Simulation summary

Ca2ScBiO6 (P21/c), (010) surface, 11.5 Å film
functional: MS1
ionization potential (IP): 6.08 eV

InAl5 (P4/mmm), (110) surface, 4.2 Å film
functional: GAM
work function Φ: 4.27 eV

Co$_{2}$B (I4/mcm), Co-site Si (Si$_{Co}$), 6.25% Si-doped
functional: PBEsol+DMFT
largest lasting magnetic moment of any d shell in the paramagnetic regime: 0.467 μ_B
highest instantaneous on-site magnetic moment of the d electrons: 1.494 μ_B

MgBeSn2As4 (I-4)
functional: PBEsol+D3(BJ)
calculated max. energy gap near E$_{F}$: 0.486 eV
calculated electronic gap between occupied and empty levels: 0.486 eV

ordered AlAs$_{0.375}$Sb$_{0.625}$ (Pm), Sb-site P (P$_{Sb}$) (site 2 of 4), 1 in every 20 substituted
functional: HSE06
calculated max. energy gap near E$_{F}$: 1.417 eV
calculated electronic gap between occupied and empty levels: 1.417 eV

Sc$_{4}$SnC$_{2}$Se (P$\bar{6}$m2), neutral C-site vacancy (V$_{C}$), vs. pure elements, 32 atoms/cell
functional: PET-MAD-S 1.6 (machine-learned potential)
defect formation enthalpy ΔH$_{f}$: 2.09 eV

Ge2C (I41/amd), (110) surface, 3.7 Å film
functional: HISS
calculated energy band gap: 0.00 eV

ScNi2Al (Fm-3m), Cu substituting for Ni, 1 in 16
functional: HSE06
substitution energy E$_{sub}$: 0.47 eV

gamma-H$_{4}$NBr
functional: LDA
cell volume per atom: 9.9 Å3/atom
expt.: volume = 11.70 Å³/atom (diffraction)

MgLa$_{2}$P$_{2}$, (100) slab, ~12 Å thick, indexed on the ordered crystal's axes, outermost La replaced by Sc
functional: optPBE-vdW
work function Φ: 3.56 eV

NiCl$_{2}$ (P6$_{3}$mc), 2D sheet, 1 layer thick
functional: LDA
energy of cleavage: 0.16 J/m^2

layered hexagonal MgMoN$_{2}$, (11$\bar{2}$0)-oriented surface, slab thickness = 7.2 Å
functional: HSE06
remark: doubtful: it includes the strain energy of another functional's geometry
γ$_{surf}$: 3.37 J/m^2

CsZnInP$_{2}$ (C2/m)
functional: r2SCAN+D3(BJ)-ATM
enthalpy of formation: -0.46 eV/atom

CoPdSb$_{2}$ (P$\bar{3}$m1)
functional: r²SCAN
density of states within about 0.4 eV of the Fermi energy: 0.576 states/eV per atom

KLiS (P4/nmm), (1 0 0)-oriented surface, slab thickness = 8.5 Å
functional: LDA
calculated energy band gap: 2.08 eV

Fe$_{2}$Co$_{3}$Ga (P$\bar{3}$m1)
functional: PET-OMat-S (machine-learned potential)
second-order elastic constant C$_{44}$: 70.80 GPa
Poisson's ratio (Hill): 0.305
longitudinal sound velocity v$_{l}$ (polycrystalline): 5.902 km s⁻¹
v$_{t}$ (polycrystal): 3.124 km s⁻¹
θ$_{D}$ from elastic constants: 458.6 K

Sc$_{7}$BCl$_{12}$ (R$\bar{3}$)
functional: r2SCAN+D3(BJ)-ATM
density of states within about 0.4 eV of the Fermi energy: 0.441 states/eV per atom

La$_{2}$ZnIn (P4/mmm), (1 1 0)-oriented surface, slab thickness = 10.6 Å
functional: HSE12
remark: doubtful: the cells may differ in a second way, such as a distortion that only some of them made, so their differences needn't come from the stated change
work function Φ: 3.02 eV

TaNbIn (I4mm), (1 0 0)-oriented surface, slab thickness = 8.7 Å
functional: r2SCAN+rVV10+SOC
work function Φ: 3.83 eV

UPtGa (P-62m)
functional: LDA
enthalpy of formation: -0.50 eV/atom

Sc$_{3}$Zn$_{2}$In (P4/mmm)
functional: LDA (VWN)
density of states within about 0.2 eV of the Fermi energy: 0.837 states/eV per atom

NaP (P2$_{1}$2$_{1}$2$_{1}$), (0 0 1)-oriented surface, slab thickness = 10.0 Å
functional: r2SCAN+rVV10
remark: doubtful: it includes the strain energy of another functional's geometry
γ$_{surf}$: 0.44 J/m^2

CdZnSeTe (P1), neutral Zn-site vacancy (V$_{Zn}$) (site 2 of 4), vs. pure elements, 32 atoms/cell
functional: r2SCAN+D3(BJ)-ATM
remark: doubtful: it includes the strain energy of another functional's geometry
defect formation enthalpy ΔH$_{f}$: 3.16 eV

Pt$_{2}$Pd$_{8}$Sn (P$\bar{1}$)
functional: optB88-vdW
density of states within about 0.4 eV of the Fermi energy: 1.177 states/eV per atom